GaAl₄N₅ in I4̄ | HSE06 | calculated band-gap energy: 4.59 eV
Nb2Co in I4/mcm, (101) surface, 7.7 Å film | HSE06 | calculated band-gap energy: 0.00 eV
WTe2 in P-6m2 | rVV10 | calculated band-gap energy: 0.83 eV; vs experiment: WTe2 (6-layer polytype, Pmn21): band gap 0.03 eV (film, doped, 2 layers, 10 K, ARPES)
K₂Li₂HfSe₄ (0 1 0) surface in C2/m, 4.0 Å slab | N12-SX | calculated band-gap energy: 3.55 eV
CaSb₂O₄ in C2/m, sheet, 1-layer-thick film | LDA | calculated band-gap energy: 2.81 eV
K₂AlF₆ (101̄0) surface in P3̄m1, 9.7 Å slab | HSE06 (remark: doubtful: a missing or small moment may come from starting with too little spin, or none) | calculated band-gap energy: 0.00 eV
MgPd₂ (0 0 1) surface in Pnma, 12.2 Å slab | HSE06 | calculated band-gap energy: 0.00 eV
Pb₈Te (0 0 1) surface in I4/mmm, 10.0 Å slab | PBEsol | calculated band-gap energy: 0.00 eV